When SnSiGe$_2$ (space group Fmm2) is calculated with LAK, the calculated band gap E$_g$ is 0.3 eV.
We ran GGA-PBE on CaPbHfTiO$_6$ (space group P$\bar{4}$2c) and found that its calculated band gap E$_g$ is 2.6 eV.
We ran AM05 on RuAgCuIn (space group Pmmm) and found that its calculated band gap E$_g$ is 0.0 eV.
When rocksalt indium nitride is calculated with r²SCAN, the calculated band gap E$_g$ is 0.4 eV. Experiment gives InN (P63mc) a band gap of 0.68 eV (300 K, direct).
When InGa$_2$N$_3$ (space group Cm) is calculated with GLLB-SC, the calculated band gap E$_g$ is 1.3 eV.
We ran HSE on ScBa$_2$BiO$_6$ (space group P4/mmm) and found that its calculated band gap E$_g$ is 0.4 eV.
We ran GGA-PBEsol on In$_2$Ga$_3$N$_5$ (space group C2) (uniaxially strained by -2% along [010]) and found that its calculated band gap E$_g$ is 0.6 eV. In experiments on In2Ga3N5 (alloy, P63mc), the band gap is 2.05 eV (film, optical transmission).
When wurtzite zinc telluride ((0001) plane strained biaxially by +1.5%) is calculated with PBE0@PBE, the calculated band gap E$_g$ is 2.9 eV. Measurements on ZnTe (P63mc) find a band gap of 2.3 eV (nanostructure, micro-photoluminescence of single nanowires at room temperature).
We ran HSE on Zn$_2$SSe (space group P3m1) ((0001) plane strained biaxially by +1%) and found that its calculated band gap E$_g$ is 2.4 eV.
We ran PBE0@PBE on tantalum pentoxide (space group Cmmm) and found that its calculated band gap E$_g$ is 4.7 eV. In the lab, Ta2O5 (phase not stated) shows a band gap of 4.0 eV.
We ran GGA-PBE on tin monosulfide (space group Cmcm) (using the SnSe cell parameters) and found that its calculated band gap E$_g$ is 0.8 eV. Experiment gives unstrained SnS (Pnma) a band gap of 1.1 eV.
We ran r²SCAN on monoclinic Pd2TeSeS2 (space group Pc, no. 7) ([001] axis strained uniaxially by +2.4%) and found that its calculated band gap E$_g$ is 0.6 eV.
We ran GGA-PBEsol on lead metastannate (space group Pm$\bar{3}$m) (using the BaSnO$_3$ cell parameters) and found that its calculated band gap E$_g$ is 0.2 eV. Measurements on unstrained PbSnO3 (Fd-3m) find a band gap of 2.8 eV (powder, UV-vis diffuse reflectance).
We ran GGA-PBE on Mg5ZnSe6 (space group R3) and found that its calculated band gap E$_g$ is 2.3 eV.
We ran PW91 on SrCd$_3$F$_8$ (space group Pm$\bar{3}$m) and found that its calculated band gap E$_g$ is 3.4 eV.
We ran revTPSS on GeBiSbS$_4$ (space group R3m) ((0001) plane strained biaxially by +2%) and found that its calculated band gap E$_g$ is 0.2 eV.